orthorhombic SnVGe$_2$ in #26 / HSE06 / energy of formation: 0.3 eV per atom
Ag₂HgSnSeS₃ in Cm / PBEsol / highest zone-centre vibration of the computed cell: 321.3 cm⁻¹ / energy of mixing from Ag2HgSnS4 and Ag2HgSnSe4 in the I-42m structure: 0.967 meV/atom
tetragonal ordered Sc$_{0.5}$Al$_{0.5}$N in #123, at a pressure of 6 GPa / sX-LDA / volume: 9 Å³ per atom
monoclinic CuAlSTe in #9, +3% (001) biaxial strain, out-of-plane dimension fixed / CAM-B3LYP+SOC / calculated band gap: 4.8 eV
Ga3AlAs2Sb2 in R3m / MACE-MPA-0 (machine-learned potential) (remark: without LO-TO splitting) / top optical phonon: 335 cm⁻¹
tetragonal Y$_2$LuFeO in #123, at a pressure of 15 GPa / LDA / density of states within about 0.2 eV of the Fermi level: 1.071 states/eV per atom / spin polarisation near the Fermi level: -11.49 % / largest spin moment on one atom: 1.911 μB
tetragonal CaRhP in #109 / TM / energy of formation: -0.9 eV per atom
tetragonal ordered LiMg$_{0.5}$Zn$_{0.5}$Sb in #115 / PBEsol / elastic Debye temperature: 296.5 K
hexagonal LiBaAs in #194 / HSE06 / calculated band gap: 1.6 eV
SiSe2 in P3221 / r2SCAN / volume: 26 Å³ per atom [experimental value: SiSe2 (Ibam): volume = 28.28 Å³/atom (diffraction)]
hexagonal RbZnSb in #194 / PBEsol (remark: without LO-TO splitting) / top optical phonon: 206 cm⁻¹
rhombohedral ordered In$_{0.6}$Ga$_{0.4}$As in #160, -1.5% (0001) biaxial strain / PBEsol (remark: without LO-TO splitting) / top optical phonon: 259 cm⁻¹ [experimental value: unstrained In0.6Ga0.4As (alloy, F-43m): highest zone-centre phonon = 255 cm⁻¹ (far-infrared reflectivity)]